Computed values

compound; symmetry; case; theory; remark; result; measured
AuPtTi; -; film with its surfaces parallel to the (001) planes, about 8 Å thick (on the ordered crystal's own axes), with Ag for the outermost Au; r2SCAN; -; DOS within ~0.2 eV of E_F 0.797 states/eV per atom; -
ordered In0.5Ga0.5Se0.5Te0.5; P63mc, hexagonal; -; rVV10; -; lowest zone-center optical phonon frequency (negative if imaginary) 16.22 1/cm; -
GaPt3Sc4; R-3m, rhombohedral; neutral missing scandium atom (8-fold site), 32-atom cell; rev-vdW-DF2; -; DOS within ~0.4 eV of E_F 0.661 states/eV per atom; -
Au3Ag2In4; P3m1; neutral In-on-Au antisite (next to 4 Ag and 4 In), 36-atom cell; rMS-RPBEl; -; DOS within ~0.4 eV of E_F 0.337 states/eV per atom; -
SeSi2; Cmcm, orthorhombic; isolated sheet, 1 layer; HSE06; doubtful: it includes the strain energy of another functional's geometry; ΔH_f -0.2 eV atom⁻¹; -
HgC4N2H4Br2; C2/m, monoclinic; neutral missing bromine atom, 26-atom cell; HSE06+D3; -; "calculated maximum gap around the Fermi energy 1.368 eV; calculated E_gap (HOMO-LUMO) 1.013 eV; net μ_spin per cell 1 μ_B; maximum site-projected spin moment 0.399 μ_B"; -
Ge2Mn2Y; I4/mmm, tetragonal; neutral missing germanium atom, 25-atom cell, from the pure elements; HSE06; doubtful: it includes the strain energy of another functional's geometry; formation energy 1.9 eV; -
AgLaPt4; F-43m, cubic; copper substitutional on platinum, 1 in 16; MS0; -; DOS within ~0.4 eV of E_F 0.592 states/eV per atom; -
TaCoNiAl; F-43m; Nb substituting for Ta, 1 in 8; PBEsol; doubtful; "DOS within ~0.4 eV of E_F 0.835 states/eV per atom; maximum site-projected spin moment 0.506 μ_B"; -
CoMgSc2; P4/mmm, tetragonal; (110)-oriented surface, 8.8 Å film; HSE06; -; calculated band gap E_g 0.0 eV; -
As5AuSr8; I-4, tetragonal; neutral carbon at an interstitial site, 28-atom cell; r2SCAN; -; displacement d_max of the most displaced host atom 0.462 Å; -
Pd5Pt3Zn3; Cm; -; r2SCAN; -; calculated band gap E_g 0.0 eV; -
ordered MoReS2.5Te1.5; Pm, monoclinic; neutral missing rhenium atom (4-fold site), 48-atom cell, from the pure elements; MS-B86bl; doubtful: it includes the strain energy of another functional's geometry; formation energy 1.3 eV; -
Co3Fe2Ge; P-3m1, trigonal; (10-10)-oriented surface, 13.8 Å film; PBEsol; -; surface energy per unit area 2.6 J/m²; -
Bi2Sb2Te3; R-3m, rhombohedral; (11-20)-oriented surface, 6.6 Å film; MS-B86bl; doubtful: it includes the strain energy of another functional's geometry; surface energy per unit area 0.3 J/m²; -
AgNiZn4; C2/m, monoclinic; (100)-oriented surface, 17.2 Å film; r2SCAN+rVV10; -; work function φ 3.8 eV; -
Cu4Ni4Pd; I4/mmm, tetragonal; (001)-oriented surface, 3.5 Å film; optPBE-vdW; doubtful; "DOS within ~0.2 eV of E_F 0.952 states/eV per atom; spin polarization near the Fermi level -52.33 %"; -
Co2LuMg3Y3; Pm, monoclinic; -; PET-OMat-S (machine-learned potential); -; "Voigt–Reuss–Hill shear modulus 24.81 GPa; Young's modulus E in the Hill approximation 63.36 GPa; frequency of the highest optical mode at Γ in the computed cell 239.0 1/cm; E_mix (ref. Mg3Y4Co2 and Mg3Lu4Co2, both P2/m) -2.081 meV/atom; VRH Poisson's ratio 0.277; longitudinal acoustic velocity (polycrystalline average) 4.027 km/s"; -
FrNa2Cu3P2; R-3m; neutral P vacancy, 32-atom cell, from the pure elements; PET-MAD-S 1.6 (machine-learned potential); -; formation energy 2.8 eV; -
BiMgMn2Pd4; C2/m, monoclinic; -; MACE-MPA-0 (machine-learned potential); -; volume 17 Å^3/atom; -
Hf2N3NbZr; R3m, rhombohedral; -; BEEF-vdW; doubtful: it includes the strain energy of another functional's geometry; ΔH_f -1.2 eV atom⁻¹; -
N2OZr2; I4/mmm, tetragonal; -; GAM; doubtful; m_h* (harmonic average over directions) 0.777 mₑ; -
CoP2SrV; I-4m2, tetragonal; (100)-oriented surface, 7.6 Å film; HLE17; doubtful; work function φ 4.5 eV; -
scheelite-type CaMoO4; -; -; r2SCAN; -; volume 13 Å^3/atom; volume = 12.98 Å³/atom (diffraction)